## rhombohedral Al4InPAs4 (R3m, no. 160), +0.75% uniaxial strain along [0001]
GGA-PBEsol results
remark: without LO-TO splitting
top zone-centre optical mode: 424 1/cm

## tetragonal Pt3SrP (I4mm, no. 107), on the lattice of CaPt3P
GGA-PBEsol results
phonon-limited basal-plane resistivity at 300 K: 53.51 μΩ·cm
c-axis resistivity due to electron-phonon scattering at 300 K: 25.55 μΩ·cm
electron-phonon mass enhancement parameter λ: 0.506
electronic MFP λ_e (T = 300 K): 3.756 nm

## triclinic GaPOS3 (P1, no. 1)
DFT-LDA results
calculated band gap: 2.63 eV

## delafossite CuLaO2 (R-3m, no. 166)
optPBE-vdW results
remark: without LO-TO splitting
top zone-centre optical mode: 617 1/cm
experiment: highest zone-centre phonon 652 cm⁻¹ (3-layer polytype, powder, Raman)